crystal & symmetry & system & method & remark & result & lab value \\
\hline
LuInSe₂ & R3m, no. 160 & - & PET-OMAD-S (machine-learned potential) & without LO-TO splitting & top optical phonon 161 cm⁻¹ & - \\
TaWCN & P3m1, no. 156 & - & r²SCAN & - & density of states within about 0.2 eV of the Fermi level 0.364 states/eV per atom & - \\
Cl & Pbca, no. 61 & at 2 gigapascals & HSE06+D3 & - & mean electron mass 2.54 electron masses & - \\
Sr₂Sc₂O₅ & P4/mmm, no. 123 & - & GGA-PBEsol & - & onset of strong absorption (10 per μm) 4.261 eV; reflectance at 589 nm 14.16 %; refractive index at 589 nm 2.207; extinction coefficient at 589 nm 0.000; refractive index at 193 nm 2.350; extinction coefficient at 193 nm 1.446 & - \\
Hf3NbO8 & Cmmm & -2% uniaxial strain along [001] & HSE & doubtful: a missing or small moment may come from starting with too little spin, or none & density of states within about 0.4 eV of the Fermi level 0.254 states/eV per atom & - \\
BiOF & R3̄m, no. 166 & applied [11̄00]–[0001] shear of +1.5% & r²SCAN+D3(BJ) & doubtful & mean electron mass 0.53 electron masses & - \\
KSbI₄ & C2/m, no. 12 & (100) in-plane biaxial strain of +0.75% & MACE-MPA-0+D3(BJ) (machine-learned potential) & - & energy relative to the unstrained cell 0.319 meV/atom; mean in-plane stress, positive in tension 0.151 GPa & - \\
Pt₂Si₃ & P6₃/mmc, no. 194 & under uniaxial strain of -0.5% in the [112̄0] direction & OFR2 & - & density of states within about 0.2 eV of the Fermi level 0.285 states/eV per atom & - \\
B2 RuGa & - & (001) in-plane biaxial strain of +1.5% & TM & - & volume 13.7 Å³ per atom & unstrained RuGa (Pm-3m): volume = 13.64 Å³/atom (diffraction) \\
SnS₂ & - & isolated sheet, +1.2% equibiaxial in-plane strain & GGA-PBEsol & - & lowest optical phonon at the zone centre (negative if imaginary) 192.1 cm⁻¹ & - \\
CaIrGaSn & Cmc2₁, no. 36 & at 1.5 gigapascals & r²SCAN & - & longest distance from Ga to its first shell of neighbours 3.223 Å; change in volume -1.923 % & - \\
Sr4AgAu2Bi & R-3m & - & HSE & - & calculated band gap 0.00 eV & - \\
ZnAl₄As₄S & R3m, no. 160 & (0001) in-plane biaxial strain of -3.6% & M05 & - & calculated smallest direct gap 3.071 eV & - \\
Hf₃SSe₃Te₂ & P3m1, no. 156 & - & r²SCAN+rVV10 & - & density of states within about 0.2 eV of the Fermi level 0.161 states/eV per atom & - \\
IrRu & P3̄m1, no. 164 & - & r²SCAN & - & calculated band gap 0.00 eV & - \\
Mn3Ge & Pm-3m & +3% uniaxial strain along [001], other dimensions held & PBEsol+DMFT & - & largest lasting moment of a d shell in the paramagnet 2.135 μB; largest instantaneous moment of a d shell 2.740 μB & - \\
SrIn & P6₃/mmc, no. 194 & - & DFT-LDA & doubtful: it includes the strain energy of another functional's geometry & energy relative to the R-3m structure 81.97 meV/atom & - \\
B₄NP₂As & P3m1, no. 156 & - & PET-OMAD-S (machine-learned potential) & - & volume 10.7 Å³ per atom & - \\
NbRu₅CoAl₅ & I4̄m2, no. 119 & - & r²SCAN & - & volume 13.4 Å³ per atom & - \\
ZrCo₆Sn₄Si₂ & P6̄m2, no. 187 & - & GGA-PBEsol & - & energy of formation -0.28 eV per atom & - \\
VZrCN & R3m & -1% uniaxial strain along [0001] & TPSS & - & volume 10.6 Å³ per atom & - \\
Na₆AsPS₈ & Pm, no. 6 & - & HSE & - & calculated smallest direct gap 3.467 eV & - \\
Sn4SSeTe2 & P4/mmm & on the lattice of Ge4SSeTe2 & HLE17 & - & density of states within about 0.2 eV of the Fermi level 0.068 states/eV per atom & - \\
C₂ZnN₂ & I4̄2d, no. 122 & at 12 gigapascals & HSE06+D3 & - & density 3.088 g/cm³; mean distance to the nearest neighbour 1.304 Å; shortest distance from N to its first shell of neighbours 1.151 Å; longest distance from N to its first shell of neighbours 1.151 Å; change in volume -40.82 % & C2ZnN2 (C3, cubic, P-43m) at ambient pressure: density = 1.852 g/cm³ \\